{"compound": "CaMoO4", "space_group": "I41/amd", "system": "V substituting for Mo, 1 in 6", "method": "HSE", "lattice constant a [Å]": 7.372, "lattice constant c [Å]": 6.586, "mean distance from the doped site to its 4 nearest neighbours [Å]": 1.696, "change in volume per atom [%]": -0.647}
{"compound": "clinopyroxene CaFeGe2O6", "lab value": "a = 10.178, b = 9.055, c = 5.432 Å (295 K, neutron powder diffraction, on the paper's own axes)", "method": "r²SCAN", "lattice constant a [Å]": 10.20, "lattice constant b [Å]": 9.003, "lattice constant c [Å]": 5.407, "density [g/cm³]": 4.640, "mean distance to the nearest neighbour [Å]": 1.836, "β of the conventional cell [°]": 103.5}